Simulation summary

We ran hybrid DFT (HSE06) on AlCrO3 [R-3] and found that its theoretical band gap is 5.32 eV.
We ran DD-r2SCANH on orthorhombic Ca2B3H12Cl [C222_1, No. 20] and found that its excess of the least direct gap over the band gap by DD-r2SCANH is 0.00 eV.
We ran DFT (r2SCAN) on LaFeAs2 [P4/nmm] and found that its magnetic moment is 0.78 μB/atom.
When MnScF6 [C2/m] is calculated with DFT (r2SCAN), the density is 2.38 g/cm³, the energy above competing phases is 40 meV/atom and the cohesive energy is 5.08 eV/atom.
We ran r2SCAN+U linear response on tetragonal V2CrO6 [P4_2nm, No. 102] (transition: Curie) and found that its Curie-Weiss temperature by linear response is 47 K and its magnon bandwidth by linear response is 745 meV.
We ran r2SCAN+rVV10 on Heusler PbMnRh2 and found that its density is 12.25 g/cm³, its energy above competing phases is -17 meV/atom, its cohesive energy is 4.85 eV/atom and its states at Fermi level is 0.31 per eV per atom.
We ran DFT (r2SCAN) on BeGeS3 [P21] and found that its magnetic moment is 0.00 μB/atom.
We ran DD-r2SCANH with spin-orbit coupling on delafossite CuScO2 [R-3m] and found that its theoretical band gap is 3.93 eV. As measured, CuScO2 (R-3m) has an optical gap of 3.88 eV (3-layer polytype, powder, UV-vis absorption spectra).